Simulation summary

formula; space group; functional; rigidity modulus [GPa]; Young's modulus [GPa]; expt.
orthorhombic MgPd2; Pnma; r2SCAN; 44; 119; -
cubic mercury(II) telluride; F-43m; r²SCAN+rVV10; 13; 36; shear modulus 14.6 GPa (290 K, Hill average from single-crystal stiffnesses), Young's modulus 39.4 GPa (290 K, Hill average from single-crystal stiffnesses)
In2SnSe4; C2/m; r²SCAN+rVV10; 21; 55; -
tetragonal strontium selenate (SrSeO4); I41/a; r²SCAN+rVV10; 38; 98; -
monoclinic TiTa5C6; C2/m; r2SCAN; 230; 560; TiTa5C6 (alloy, Fm-3m): Young's modulus 544 GPa
monoclinic Zr2Se2S; C2/m; r²SCAN+rVV10; 46; 115; -
monoclinic PtSnO4; P2/m; r2SCAN; 92; 241; -
orthorhombic ZrFeAl; Cmcm; r2SCAN; 79; 192; -
Y6Te2S; P21/c; r2SCAN; 31; 79; -
monoclinic Zr2Au; C2/m; r2SCAN; 39; 106; -
tetragonal Rh3Zn4; I4/mmm; r2SCAN; 72; 189; -
tetragonal Mg2NF; I41/amd; r²SCAN+rVV10; 79; 192; -
orthorhombic Y3Ge5; -; r2SCAN; 46; 116; -
rhombohedral PbTi(BO3)2; R-3; r2SCAN; 55; 143; -
orthorhombic GeVO4; Cmmm; r²SCAN+U; 146; 370; -
orthorhombic ZnSnAsP; I212121; r²SCAN+rVV10; 39; 99; -